Simulation summary

We ran MACE-MPA-0 (machine-learned potential) on monoclinic PbMg3TeSSe2 (#8) and found that its formation enthalpy is -0.96 eV per atom.

We ran mBEEF on tetragonal CoNi2 (#139) (biaxially strained by +0.5% in the (001) plane) and found that its volume is 10.5 Å^3/atom.

We ran HSE06 on tetragonal YZnGa2Al4 (#123) and found that its theoretical energy gap is 0.00 eV.

When tetragonal LaCr2Si2C (#123) (under uniaxial strain of +1% in the [001] direction) is calculated with HSE06, the electronic density of states near the Fermi level (within about 0.2 eV) is 0.299 states/eV per atom, the energy difference ΔE with respect to the unstrained lattice is 1.261 meV atom⁻¹ and the σ (uniaxial, tension positive) is 2.862 GPa.

When tetragonal CaSnN2 (#129) is calculated with r2SCAN (remark: doubtful: two programs disagree under PBEsol), the εs is 51.4.

We ran r²SCAN+rVV10 on tetragonal Sc4HfTaCo6 (#139) (remark: doubtful: it includes the strain energy of another functional's geometry) and found that its formation enthalpy is -0.35 eV per atom.

We ran r2SCAN on antiperovskite Ba3SnO (#221) and found that its volume is 32.7 Å^3/atom. As measured, it has a volume of 32.34 Å³/atom (diffraction).

When rhombohedral Ba2AuAs (#160) is calculated with r2SCAN, the cell length a is 4.711 Å, the c is 23.83 Å, the calculated density is 5.943 g/cm3 and the mean distance to the closest neighbouring atom is 3.299 Å.

When tetragonal SrNb2Au2 (#139) is calculated with HSE06, the lowest Γ-point phonon frequency excluding acoustic modes (imaginary reported as negative) is 46.92 cm⁻¹.

We ran PBEsol on rhombohedral VMnF6 (#148) (remark: not the ground state) and found that its formation enthalpy is -2.64 eV per atom.

We ran HSE06 on rhombohedral LuAgSSe (#166) (+3% biaxial (11-20) strain at constant perpendicular cell length) and found that its theoretical energy gap is 2.12 eV.

We ran HSE06 on trigonal Hg2PdCu3 (#164) and found that its formation enthalpy is -0.08 eV per atom.